| Compound | Space group | Case | Theory | Remark | Result | experimental value |
|---|---|---|---|---|---|---|
| SnGe2N4 | Imma | biaxial ε∥ = +1%, (001) plane | PBEsol | - | maximum distance from N to its first-shell neighbors 2.139 Å; strain perpendicular to the (001) plane -0.835 % | - |
| La2TiFeO6 | Fm-3m | - | PBEsol | doubtful: it includes the strain energy of another functional's geometry | E_f -2.91 eV/atom | - |
| YNbC2 | R-3m | - | PBEsol | - | DOS(EF) 0.175 states/eV per atom; mean carrier speed at the Fermi energy 5.049 10⁵ m/s | - |
| TaWMo2N4 | P3m1 | -1.5% uniaxial strain along [0001] | PBEsol | - | a-axis length 2.857 Å; cell parameter along the c axis 11.28 Å; crystal density 12.76 g/cc; mean nearest-neighbor separation 2.145 Å; shortest bond length from N to its first coordination sphere 2.121 Å; maximum distance from N to its first-shell neighbors 2.242 Å | - |
| Sr2SnZrO6 | Fm-3m | - | LDA | doubtful: it includes the strain energy of another functional's geometry | E_f -3.19 eV/atom | - |
| BiSbTe3 | R3m | - | vdW-DF-C09 | without LO-TO splitting | top zone-centre optical mode 155 cm⁻¹ | BiSbTe3 (alloy, R-3m): highest zone-centre phonon = 155.5 cm⁻¹ (Raman) |
| ZrPtS4 | P2/m | -0.8% biaxial strain in the (100) plane | r2SCAN+D3(BJ)-ATM | - | mean atomic volume 20.7 A^3/atom | - |
| YPb2TaO6 | P4/mmm | under an applied pressure of 12 GPa | PBE0@PBE | - | calculated bandgap 3.86 eV | - |